Computed values

According to DD-r2SCANH with spin-orbit coupling, 3R-MoS₂ has a computed band-gap energy of 1.39 eV. At the DFT-HSE06 level, RaBiO2I (Cmcm) shows a computed band-gap energy of 3.90 eV. According to HSEsol, the silver bismuth telluride AgBiTe₂ (R-3m, #166) has a computed band-gap energy of 0.17 eV. Experiment gives AgBiTe2 (rocksalt (B1), Fm-3m) a band gap of 0.3 eV. According to DFT-r2SCAN, the molybdenum technetium gallium germanide Mo₂Tc₃Ga₃Ge₇ (I4mm, #107) has a computed band-gap energy of 0.00 eV. According to DFT-HSE06, the barium lutetium platinum oxide BaLu₂PtO₅ (P4/mbm, #127) has a computed band-gap energy of 4.13 eV. According to DFT-r2SCAN, the sodium gallium oxide NaGaO₂ (Fd-3m, #227) has a computed band-gap energy of 3.74 eV. According to DFT-r2SCAN, AgSbN₂F₆ (P-1, #2) has a computed band-gap energy of 3.68 eV. According to DFT-PBEsol, the scandium magnesium germanide Sc₂MgGe₂ (P4/mbm, #127) has a computed band-gap energy of 0.00 eV. According to DFT-HSE06, the cesium tantalum selenide CsTaSe₅ (P2₁, #4) has a computed band-gap energy of 1.15 eV. According to r2SCAN+U, Li2Fe2(PO4)(P2O7) (Amm2) has a computed band-gap energy of 0.32 eV. According to DFT-r2SCAN, Li5TiN3 (Imm2) has a computed band-gap energy of 3.09 eV. At the DFT-r2SCAN level, Rb3NaMo2O8 (P-3m1) shows a computed band-gap energy of 5.00 eV. In experiments on it, the optical gap is 4.84 eV (UV-vis-NIR diffuse reflectance edge). According to HSEsol, SiPN (Pnma, #62) has a computed band-gap energy of 1.58 eV. At the r2SCAN+U level, KFePO₄ (P-1, #2) shows a computed band-gap energy of 3.11 eV. At the PBE0 level, K2GeF6 (Fm-3m) shows a computed band-gap energy of 9.51 eV. According to DFT-HSE06, the barium copper tantalum oxide Ba₂CuTaO₆ (Fm-3m, #225) has a computed band-gap energy of 2.00 eV.